DFT results

Within r2SCAN+rVV10, MgCaCs2Cl6 (P4/mmm, #123) is found to have a volume per atom of 28.3 Å³/atom.
Within r²SCAN, Hf3GeO8 (I-42m, #121) is found to have a volume per atom of 10.8 Å³/atom.
Experimentally, LuPO4 (I41/amd) has a volume of 11.40 Å³/atom (diffraction). xenotime-type LuPO4 was studied in r²SCAN, where its volume per atom equals 11.5 Å³/atom.
ThSn3N (R-3m) was studied in PBE, where its volume per atom equals 25.8 Å³/atom.
Within r²SCAN, CaBe2P2 (P-3m1) is found to have a volume per atom of 16.0 Å³/atom.
In experiments on CoLaGe (P4/nmm), the volume is 20.60 Å³/atom (diffraction). CoLaGe (P4/nmm, #129) was studied in r²SCAN, where its volume per atom equals 21.2 Å³/atom.
Measurements on KVTeO5 (P21/c) find a volume of 15.41 Å³/atom (293 K, diffraction). KVTeO5 (P21/c) was studied in r²SCAN, where its volume per atom equals 18.2 Å³/atom.
CuRaP (P63/mmc, #194) was studied in r2SCAN+rVV10, where its volume per atom equals 24.4 Å³/atom.